Calculated properties

compound	space group	experiment	theory	remark	volume [Å^3/atom]
InNiMg	Pnma, no. 62	-	DFT-r2SCAN	-	18.8
Cu8AgPt3	C2/m, no. 12	-	DFT-PBEsol	-	12.8
Al2GeO5	Cmcm, no. 63	-	MACE-MPA-0 (machine-learned potential)	-	10.2
Mn2Fe2PtNi	Amm2	-	DFT-PBEsol	doubtful	11.5
SnPtCa	P-62m, no. 189	-	DFT-r2SCAN	-	22.1
CaO2	C2/c, no. 15	-	DFT-r2SCAN	-	12.3
Sr3GeO	Imma, no. 74	Sr3GeO (Pnma): volume 25.73 Å³/atom (diffraction)	MACE-MPA-0 (machine-learned potential)	-	25.8
Y3LaPo4	Pm-3m, no. 221	-	DFT-r2SCAN	-	33.1
IrPtSi	P4/nmm	-	DFT-r2SCAN	-	15.0
HfPtNiIn	F-43m	-	MACE-MPA-0 (machine-learned potential)	-	17.0
NiPt2	I41/amd, no. 141	-	MEAM (force field)	-	13.8
SnAg3	I4/mmm, no. 139	SnAg3 (Pmmn): volume 18.49 Å³/atom (diffraction)	DFT-PBEsol	-	18.2